First-principles data

At the PBEsol + spin-orbit coupling level, Y2RhIrAl (Imm2) shows a ρ (I ∥ a) at room temperature of 24 uOhm cm, a b-axis resistivity at room temperature of 83 uOhm cm and an electrical resistivity along the c axis at room temperature of 110 uOhm cm.
According to r²SCAN, LuZnSn$_{2}$ (P4/nmm, no. 129) has a ρ (I ∥ a) at room temperature of 21 uOhm cm and an electrical resistivity along the c axis at room temperature of 45 uOhm cm.
Measurements on VB (Cmcm) find a resistivity of 35 μΩ cm (approximate) and a resistivity of 35 μΩ cm (293 K). According to r²SCAN, CrB-type vanadium monoboride (Cmcm, no. 63) has a ρ (I ∥ a) at room temperature of 14 uOhm cm, a b-axis resistivity at room temperature of 8.9 uOhm cm and an electrical resistivity along the c axis at room temperature of 9.0 uOhm cm.
At the r²SCAN level, LaRu$_{2}$PN (Cmcm, no. 63) shows a ρ (I ∥ a) at room temperature of 100 uOhm cm, a b-axis resistivity at room temperature of 52 uOhm cm and an electrical resistivity along the c axis at room temperature of 67 uOhm cm.
According to r²SCAN, Nb2CTeSe (P3m1) has a ρ (I ∥ a) at room temperature of 72 uOhm cm and an electrical resistivity along the c axis at room temperature of 1400 uOhm cm.
Experimentally, La2Ni2In (P4/mbm) has a resistivity of 63 μΩ cm (tetragonal Mo2FeB2 type, single crystal, along c, 300 K, electrical transport). At the r²SCAN level, La2Ni2In (P4/mbm) shows a ρ (I ∥ a) at room temperature of 76 uOhm cm and an electrical resistivity along the c axis at room temperature of 53 uOhm cm.
At the r²SCAN level, Sc$_{4}$SeS$_{3}$ (P6$_{3}$/mmc, no. 194) shows a ρ (I ∥ a) at room temperature of 47 uOhm cm and an electrical resistivity along the c axis at room temperature of 100 uOhm cm.
At the r²SCAN level, Ca$_{3}$LaMg$_{8}$ (R3m, no. 160) shows a ρ (I ∥ a) at room temperature of 30 uOhm cm and an electrical resistivity along the c axis at room temperature of 34 uOhm cm.